First-principles data

When TlGaO2 (Ima2) is calculated with DFT-PBEsol, the ΔE_f is -1.46 eV per atom. We ran r²SCAN+D3(BJ) on Ga (Pa-3) and found that its average volume per atom is 17.9 Å³ per atom. Measurements on Ga (Cmcm) find a volume of 18.63 Å³/atom (220 K, diffraction). We ran DFT-r2SCAN on CaB6 (Pm-3m) (on the lattice of BaB6) and found that its shear modulus (VRH average) is 79.72 GPa, its Hill Young's modulus E_H is 192.4 GPa, its elastic stiffness constant C11 is 351.9 GPa, its elastic stiffness constant C12 is -12.05 GPa and its elastic stiffness constant C44 is 42.43 GPa. Experiment gives unstrained CaB6 (Pm-3m) a Young's modulus of 451.11 GPa (293 K). We ran DFT-PBEsol on FePd2Zn (I4/mmm) (parallel (FM) spin order) and found that its net magnetic moment μ is 0.88 Bohr magnetons per atom.